DFT results

Nb1 Ti2 Zn1 (space group No. 139) was studied in HSE06, where its calculated band gap equals 0.00 eV. The (11-20) surface of HgZn2S3 (space group P3m1) (5.8 Å film) was studied in HISS, where its calculated band gap equals 3.20 eV. Ge2 Sn1 Te3 (space group No. 156) was studied in LDA, where its calculated band gap equals 0.35 eV. Within HSE12, the (0 0 1) face of I3 Tl1 (space group No. 62) (t_film = 4.8 Å) is found to have a calculated band gap of 3.07 eV. The (1 0 0) face of Al1 Ti4 (space group No. 74) (t_film = 6.6 Å) was studied in r²SCAN, where its calculated band gap equals 0.00 eV. The (0 1 0) face of Ba2 Ca1 O6 Ta1 (space group No. 12) (t_film = 8.9 Å) was studied in PBEsol, where its calculated band gap equals 0.00 eV. Ta2NbVN4 (space group P-6m2) was studied in LDA, where its calculated band gap equals 0.00 eV. A (110) film of Ta2WCu (about 9 Å thick, with Ag for the outermost Cu) was studied in HSE06, where its calculated band gap equals 0.00 eV. Al2ZrO5 (space group Cmcm) was studied in HSE06, where its calculated band gap equals 6.54 eV. The (11-20) face of Ni1 O3 Pt1 (space group No. 148) (t_film = 5.1 Å) was studied in PBEsol (remark: not the ground state), where its calculated band gap equals 0.00 eV. Within HSE06, the (11-20) face of Al1 Ga1 Mg4 Pd2 (space group No. 187) (t_film = 6.6 Å) is found to have a calculated band gap of 0.00 eV. Within PBEsol, Cu4 Fe1 Pd4 (space group No. 139) is found to have a calculated band gap of 0.00 eV. Within HSE06, the (11-20) surface of SrTiF6 (space group R-3m) (3.6 Å film) is found to have a calculated band gap of 7.00 eV. Within HSE06, the (1 1 0) face of full-Heusler Ba2AuSb (t_film = 5.7 Å) is found to have a calculated band gap of 0.72 eV. The (1 1 1) face of Eu1 Pd3 (space group No. 221) (t_film = 9.5 Å) was studied in HSEsol, where its calculated band gap equals 0.00 eV. The (1 1 0) face of Ge1 Mg1 Pd1 Pt1 (space group No. 216) (t_film = 8.8 Å) was studied in r²SCAN+rVV10, where its calculated band gap equals 0.00 eV. Within HSE06, Cu1 O2 Sc1 (space group No. 63) is found to have a calculated band gap of 3.69 eV. In experiments on Cu1 O2 Sc1 (phase not stated), the optical gap is 3.3 eV. Within LDA, IrPt3Sb8 (space group R-3) is found to have a calculated band gap of 0.00 eV. Within HISS, CaF2 (space group Fm-3m) is found to have a calculated band gap of 10.50 eV. Experiment gives CaF2 (Fm-3m) a band gap of 12.0 eV. The (10-10) face of Ag6 Ba2 La1 (space group No. 191) (t_film = 21.6 Å) was studied in r²SCAN, where its calculated band gap equals 0.00 eV. The (11-20) surface of Sc4Ag2ZnGa (space group R-3m) (7.1 Å film) was studied in SOGGA, where its calculated band gap equals 0.00 eV. Within HSE06, the (110) surface of Sc5Al3 (space group P4/mmm) (11.0 Å film) is found to have a calculated band gap of 0.00 eV. Ni2B (space group I4/mcm) was studied in LDA, where its calculated band gap equals 0.00 eV. In the lab, it shows a band gap of 0 eV (metallic, no gap). Co1 Fe7 (space group No. 123) was studied in PBEsol, where its calculated band gap equals 0.00 eV.